orthorhombic WMoO6 in Imma, no. 74, +2.4% uniaxial strain along [001]
functional: DFT (LDA)
calculated smallest valence-to-conduction band gap at the same k-point: 0.153 eV

orthorhombic Al3PAs2 in Imm2, no. 44, at 6 GPa
functional: B3LYP
calculated smallest valence-to-conduction band gap at the same k-point: 2.980 eV

Ga3AlO6 in Cm
functional: HSE06@PBE
calculated smallest valence-to-conduction band gap at the same k-point: 4.282 eV
experiment: Al0.5Ga1.5O3 (alloy, monoclinic beta, C2/m): band gap 5.15 eV (film, XPS energy loss onset)

rhombohedral Zn2SnHfO6 in R3, no. 146
functional: mBJ
calculated smallest valence-to-conduction band gap at the same k-point: 4.386 eV

CrSi2 in P6422, at 4.5 GPa
functional: GW (G₀W₀@PBE)
calculated smallest valence-to-conduction band gap at the same k-point: 0.680 eV
experiment: CrSi2 (P6222) at ambient pressure: smallest direct gap 0.67 eV (optical absorption)

tetragonal Hf2TiSnO8 in P-42m, no. 111
functional: HSE03
calculated smallest valence-to-conduction band gap at the same k-point: 4.571 eV

tetragonal Sr2TiN2F2 in I4/mmm, no. 139, at 10 GPa
functional: DFT-HSE06
calculated smallest valence-to-conduction band gap at the same k-point: 1.254 eV

rhombohedral GeSi4C5 in R3m, no. 160
functional: GFN1-xTB (tight binding)
calculated smallest valence-to-conduction band gap at the same k-point: 2.836 eV

rhombohedral Mg2SnGeO6 in R3, no. 146
functional: HSE06@PBE
calculated smallest valence-to-conduction band gap at the same k-point: 5.264 eV

Zn2SeTe in P3m1
functional: r2SCANh
calculated smallest valence-to-conduction band gap at the same k-point: 1.496 eV
experiment: ZnSe0.5Te0.5 (alloy, F-43m): band gap 2.12 eV

β-silicon nitride, +2.25% shear strain between [11-20] and [1-100]
functional: GFN1-xTB (tight binding)
calculated smallest valence-to-conduction band gap at the same k-point: 5.173 eV
experiment: unstrained Si3N4 (Fd-3m): band gap 5.05 eV

La2Lu2N3F3 in Pm, +2% biaxial strain in the (001) plane, other dimensions held
functional: DFT-r2SCAN
calculated smallest valence-to-conduction band gap at the same k-point: 2.342 eV

marcasite-type FeSe2 in Pnnm
functional: DFT-HSE06
calculated smallest valence-to-conduction band gap at the same k-point: 2.209 eV

cubic germanium telluride in Fm-3m, no. 225
functional: DFT-HSE06
remark: doubtful: the step to a band edge, which was taken from another method's bands, may not hold here
calculated smallest valence-to-conduction band gap at the same k-point: 0.341 eV

tetragonal NaLaZr2O6 in I-42m, no. 121
functional: HSE06@PBE
calculated smallest valence-to-conduction band gap at the same k-point: 5.717 eV

WMo3Te8 in Pmm2, -1% uniaxial strain along [001]
functional: HSE06@PBE
calculated smallest valence-to-conduction band gap at the same k-point: 1.278 eV

CaInAlO4 in R3m
functional: DFT-PBEsol
calculated smallest valence-to-conduction band gap at the same k-point: 2.423 eV

trigonal In2Ga6TeSe7 in P3m1, no. 156, +1.8% shear strain between [1-100] and [0001]
functional: DFT (LDA)
calculated smallest valence-to-conduction band gap at the same k-point: 0.350 eV

monoclinic GeCSe4 in Cc, no. 9
functional: HSE06@PBE
calculated smallest valence-to-conduction band gap at the same k-point: 2.004 eV

CuPt-ordered InGaP2
functional: SCAN
calculated smallest valence-to-conduction band gap at the same k-point: 1.024 eV
experiment: band gap 1.85 eV (CuPt-ordered, 298 K, ordered alloy, smallest gap observed)

Sn3GeSe4, sheet
functional: HSE06@PBE
calculated smallest valence-to-conduction band gap at the same k-point: 1.616 eV

InPS2Te2 in C2, -3% biaxial strain in the (001) plane
functional: PBE+D3(BJ)
calculated smallest valence-to-conduction band gap at the same k-point: 0.417 eV

monoclinic MgVAsO6 in Cm, no. 8, at 4.5 GPa
functional: DFT-HSE06
calculated smallest valence-to-conduction band gap at the same k-point: 3.612 eV

trigonal HfSSe in P3m1, no. 156
functional: DFT-HSE06
calculated smallest valence-to-conduction band gap at the same k-point: 2.464 eV